Simulation summary

* PdBiSn (R3m): r2SCAN meta-GGA density of states within about 0.2 eV of the Fermi energy 0.456 states/eV per atom
* YGeTaO6 (P312): DD-r2SCANH onset energy of strong light absorption (abs. coeff. 10/μm) 6.580 eV, spectral reflectance at 589 nm 10.03 %, refractive index at a wavelength of 589 nm 1.927, k at 589 nm 0.000, refractive index at a wavelength of 193 nm 2.527, k at 193 nm 0.070
* BaMn2Ge2 (I4/mmm), +2% biaxial strain in the (001) plane: DFT-LDA elastic strain energy 4.799 meV atom⁻¹, average in-plane stress (σxx + σyy)/2 (tensile > 0) 1.981 GPa
* Co3Au3Sn2 (Pm), -1% uniaxial strain along [010]: GGA-PBEsol maximum first-shell Co–neighbour separation r_max 3.436 Å, mean ε_trans 0.536 %
* AsF3 (arsenic trifluoride) (P63/mmc): HSE06 hybrid DFT calculated bandgap energy 4.35 eV
* chalcopyrite silver aluminum sulfide (I-42d): DFT-LDA volume per atom 20.1 Å³/atom; vs experiment: volume = 20.80 Å³/atom (diffraction)
* C22H18Cl2N2Pd (P-1), at 6 GPa: r2SCAN+D3(BJ) a 6.085 Å, unit-cell parameter b 6.319 Å, c 10.01 Å, ρ 2.213 g cm⁻³, average distance from each atom to its closest neighbor 1.191 Å, min. Pd–1NN distance 1.997 Å; vs experiment: C22H18Cl2N2Pd (P-1): a = 6.586, b = 7.314, c = 10.724 Å (single crystal, 200 K, single-crystal X-ray diffraction, on the paper's own axes)
* Ba3V2O8 (barium orthovanadate) (R-3m), biaxially strained by +2% in the (0001) plane, cell otherwise fixed: GGA-PBEsol (remark: doubtful: two programs disagree under PBEsol) elastic strain energy 5.376 meV atom⁻¹
* TiW2CrN4 (P3m1), ordering with P3m1 symmetry, 9% of pairs unlike: PBEsol+DMFT highest long-lived on-site d-electron moment in the paramagnetic (PM) phase 1.149 μB, max. d-shell μ_inst 2.231 μB, QP mass enhancement 1.725
* BaY2Se3 (P-3m1), P-3m1 site ordering: r2SCAN meta-GGA ΔHf -2.11 eV per atom
* HfO (hafnium monoxide) (P-62m): optB88-vdW calculated bandgap energy 0.00 eV
* HgPb2SnS4 (C2/m): DFT-LDA (remark: doubtful: it includes the strain energy of another functional's geometry) ΔHf -0.47 eV per atom
* CaLa2PbO6 (R-3): MACE-MPA-0 (machine-learned potential) C44 37.22 GPa, ν (Hill average) 0.273, longitudinal sound velocity vl (polycrystalline) 4.738 km s⁻¹, polycrystalline transverse sound velocity 2.648 km s⁻¹, Debye temperature from elastic constants 348.2 K
* Ba5Sb2OSe (P4/mmm): HSE06 hybrid DFT calculated bandgap energy 1.17 eV
* Mo3NbCN3 (Amm2): TM volume per atom 10.3 Å³/atom
* GaAl7P2As6 (Pm): DFT-LDA (remark: doubtful: it includes the strain energy of another functional's geometry) ΔHf -0.47 eV per atom